Simulation summary

Within LDA (VWN), a (110) film of Al (about 10 Å thick, with Ni for the outermost Al) is found to have a calculated energy band gap of 0.00 eV.
The (11-20) surface of Y2ClF in R3m (3.7 Å film) was studied in LDA, where its vacuum work function equals 2.52 eV.
A 2D sheet of Nb2Se3S was studied in rSCAN, where its vacuum work function equals 5.81 eV.
Within HSE06, Na4K3CsSe4 in P-43m is found to have a calculated energy band gap of 2.66 eV.
Within PBEsol, a (11-20)-oriented Mg4TeSe3 surface in R3m (8.7 Å film) is found to have an ionization energy of 5.75 eV.
Within rSCAN, a neutral Ni-on-Co antisite in Co3NiSi8 in Pm-3m (24-atom cell) is found to have an electronic density of states near the Fermi level (within about 0.4 eV) of 0.213 states/eV per atom.
Within r²SCAN, Ge3SiO8 in C2 is found to have a calculated width of the largest electronic gap close to EF of 4.473 eV and a calculated gap between the highest occupied and lowest unoccupied levels of 4.473 eV.
a (11-20)-oriented PbAlZr4 surface in P-6m2 (5.0 Å film) was studied in PBE, where its electronic density of states near the Fermi level (within about 0.2 eV) equals 1.362 states/eV per atom.
A neutral Sb antisite on the Sc site (SbSc) in ScGe2SbTe5 in P3m1 (36-atom cell, from the pure elements) was studied in rev-vdW-DF2, where its energy of formation equals 2.73 eV.
Within HSE06@PBE, a slab model of the (110) surface of gallium phosphide (GaP) (about 10 Å thick) is found to have a calculated energy band gap of 1.58 eV.
The (11-20) surface of BaSrHgAs2 in P3m1 (6.9 Å film) was studied in PBEsol, where its mean nearest-neighbour (NN) spacing equals 2.867 Å, its slab thickness d between the centres of the outermost atoms equals 6.034 Å and its separation of the closest pair of atoms equals 2.521 Å.
Zr3HfO8 in P-42m was studied in SevenNet-0 (machine-learned potential), where its E_f equals -3.39 eV atom⁻¹.
Within PBE, In4P2AsSb in R3m is found to have an E_f of -0.17 eV atom⁻¹.
A slab model of the (10-10) surface of CuScSi (about 11 Å thick (on the ordered crystal's own axes)) was studied in r²SCAN+D3(BJ), where its vacuum work function equals 3.13 eV.
Within RPBE, GaInS3 in R3c is found to have a calculated energy band gap of 0.44 eV. Experimentally, GaInS3 (P61) has a band gap of 2.73 eV (imaging spectroscopic ellipsometry).
Within HSE06@PBE, a (0001)-oriented α-quartz silica surface (9.1 Å film) is found to have an EA of 4.12 eV. Experimentally, SiO2 (phase not stated) has an electron affinity of 0.9 eV.